First-principles data

## As2S3 (R3c)
HSE results
calculated energy gap: 2.19 eV
expt.: As2S3 (amorphous): optical gap 2.41 eV (295 K, Tauc plot)

## Mg2SbN3 (Imm2)
r²SCAN results
calculated energy gap: 1.27 eV

## Heusler SnTiRu2
G0W0 with spin-orbit coupling results
calculated energy gap: 0.11 eV

## WOs2Zn (Fm-3m)
HSE results
calculated energy gap: 0.00 eV

## Mn2Ti3SnO12 (Cmm2)
r2SCANh results
calculated energy gap: 2.13 eV

## delafossite-type TaCuN2
HSE results
calculated energy gap: 1.53 eV
expt.: optical gap 1.5 eV (powder, diffuse reflectance)

## Mg3K2Te4 (C222)
DD-r2SCANH with spin-orbit coupling results
calculated energy gap: 3.61 eV

## Hf5Ca2O12 (P1)
HSE results
calculated energy gap: 6.26 eV

## Ta2Sc2SrBa3O12 (P21/m)
an optimally tuned hybrid with spin-orbit coupling results
calculated energy gap: 5.25 eV

## HfYBaN3 (C2/c)
HSEsol results
calculated energy gap: 2.47 eV

## Os2MgO6 (C2/m)
HSE results
calculated energy gap: 1.99 eV

## CuAlO2 (Pna21)
r2SCAN+U results
calculated energy gap: 1.16 eV